an optimally tuned hybrid gives Dy₃CuSiS₇ [P6₃] (remark: 4f levels left out) a calculated energy gap of 3.12 eV.
evGW0 predicts that MgAl₂GeN₄ [I4̄2m] has a calculated energy gap of 5.52 eV.
r2SCAN meta-GGA predicts that LiSc₄Ge₄ [Pnma] has a G-modulus of 55 GPa and a Young's modulus E of 134 GPa.
r2SCAN+rVV10 gives the (110) surface of chalcopyrite ZnGeSb2 [I-42d] an E_surf of 0.71 J/m2.
HSE06+D3 predicts that chalcopyrite-type LiPN₂ has a calculated direct gap E_g^dir of 5.97 eV, a ρ_calc of 3.07 g/cm^3 and a ΔE vs. competing phases of -227 meV atom⁻¹.
r2SCAN meta-GGA gives LaAuO₂ [R3̄m] a ρ_calc of 7.88 g/cm^3, a ΔE vs. competing phases of 62 meV atom⁻¹ and a cohesive energy E_c of 5.63 eV/atom.
r2SCAN meta-GGA predicts that hexagonal Mn₃Ga has a G-modulus of 62 GPa and a Young's modulus E of 149 GPa.
r2SCAN meta-GGA predicts that Ti3CoN [Cmcm] has a mean atomic volume of 12.6 Å^3/atom.
r2SCAN meta-GGA predicts that CaGd₂Te₄ [I4̄2d] has a G-modulus of 22 GPa and a Young's modulus E of 56 GPa.
HSE06 hybrid DFT gives ordered Ga₀.₅Al₀.₅Sb [P4̄m2] a largest eigenvalue of the κ_l tensor at 300 K (HSE06 + BTE) of 47.57 W/(m·K).
r2SCAN+U predicts that Ba2MgCoV2F14 [C2/c] (remark: the magnetic order is undecided) has a largest atomic magnetic moment of 2.64 μB, a spontaneous magnetization of 0.00 T and an energy change from FM to the most stable non-FM ordering of -8 meV per magnetic atom.
r2SCAN with the coupling to phonons predicts that Ca₄Cu [C2/m] has a γ (r2SCAN) of 10.62 mJ/(mol K²).
r2SCAN+rVV10 predicts that Ag₂GaTe₃ [Imm2] (temperature: 300) (remark: without scattering by electrons; metallic, and in good metals electrons carry most of the heat; the lattice part leaves out scattering by electrons, so may be too high) has a LTC in the direction of easiest heat flow at 300 K from the phonon Boltzmann equation at the r2SCAN level of 1.59 W/(m·K), an isotopically pure average lattice thermal conductivity at 300 K (r2SCAN, BTE) of 1.49 W/(m·K), a r2SCAN phonon thermal conductivity in the a direction at 300 K from Boltzmann transport theory of 1.48 W/(m·K), a lattice thermal conductivity along the b axis at 300 K (BTE, r2SCAN) of 1.37 W/(m·K) and a κ_ph ∥ c (300 K, BTE, r2SCAN) of 1.59 W/(m·K).
r2SCAN meta-GGA gives a (111)-oriented surface of Ti₂NbSn [Fm3̄m] a workfunction of 4.16 eV.
r2SCAN meta-GGA predicts that a (103)-oriented surface of Sc₃GeTe₂ [Fddd] has a workfunction of 3.60 eV.
Boltzmann equation in r2SCAN gives Ruddlesden–Popper Sr₃Ti₂O₇ a coherence fraction κ_C/(κ_P + κ_C) at 300 K from r2SCAN BTE calculations of 17.52 %, a highest-to-lowest directional ratio of lattice thermal conductivity κ_l at 300 K obtained by solving the BTE with r2SCAN force constants of 1.96, a smallest principal value of the lattice thermal conductivity tensor at 300 K from the Boltzmann transport equation with r²SCAN of 2.90 W/(m·K), a r2SCAN Boltzmann-equation mean phonon linewidth relative to frequency at 300 K of 4.13 %, a κ_l,avg (300 K, phonon BTE, r2SCAN) of 4.75 W/(m·K) and a direction-averaged κ_L (r2SCAN, 300 K, 20 nm grains) of 3.43 W/(m·K).
r2SCAN+rVV10 gives Ca(N₃)₂ [Fddd] a G-modulus of 27 GPa and a Young's modulus E of 70 GPa.
Boltzmann equation in the hybrid HSE06, with Sr's mass set to 300 predicts that SrV₄O₁₀ [P1̄] (temperature: 300, mass of: Sr, mass: 300.0) (remark: without scattering by spins) has a HSE06 Boltzmann-transport mean phonon thermal conductivity at 300 K with mass substitution on one element of 2.20 W/(m·K), a κ_L along the highest-κ_L direction with one element's mass modified (BTE, HSE06, 300 K) of 2.73 W/(m·K), a smallest principal value of the HSE06 BTE lattice thermal conductivity tensor at 300 K with the mass of one element artificially altered of 1.27 W/(m·K), a κ_ph along the most conductive direction divided by κ_ph along the least conductive at 300 K (Peierls–Boltzmann equation, HSE06, one element's mass artificially changed) of 2.14, a HSE06-BTE mean phonon thermal conductivity κ_ph at 300 K with no isotope disorder and the mass of one element substituted of 2.21 W/(m·K) and a lattice thermal conductivity along the a axis at 300 K from the Boltzmann transport equation using HSE06, with the mass of one element altered of 2.60 W/(m·K).
the RPA on formation and cohesion (on r2SCAN's orbitals) predicts that Pd₆SnBi₂ [I4mm] (remark: from white Sn) has a ΔE_f^RPA of -0.42 eV/atom.
r2SCAN meta-GGA predicts that Nb₆AlSb [Pm3̄] has a ρ_calc of 8.16 g/cm^3, a ΔE vs. competing phases of 27 meV atom⁻¹, a cohesive energy E_c of 5.88 eV/atom and a DOS at E_F of 1.13 per eV per atom.
DFT (PBEsol) gives a (101̄)-oriented surface of Sc₂NiAs [P2₁/m] (ISPIN = 1) a workfunction of 3.09 eV.
r2SCAN meta-GGA gives the (311) surface of C54 TiSi2 [Fddd] a workfunction of 4.14 eV. In experiments on TiSi2 (Fddd), the work function is 4.53 eV (photoemission in ultrahigh vacuum).
anisotropic Eliashberg theory in r2SCAN predicts that TiMo2B2 [P4/mbm] has a r2SCAN superconducting critical temperature from the anisotropic Eliashberg equations with any spin–orbit coupling (SOC) correction applied of 0.0 K.
G0W0 from r2SCAN gives MAX-phase Ti₂GaC an inelastic lifetime τ of 2 eV electrons in the G0W0 approximation of 6.9 fs, an inelastic mean free path of electrons at 2 eV from one-shot GW of 2.2 nm, an inelastic mean free path of electrons at 5 eV from one-shot GW of 0.5 nm, a G0W0 hole lifetime at 2 eV of 6.5 fs and a hot-hole inelastic mean free path λ_h at 2 eV from one-shot GW of 2.8 nm.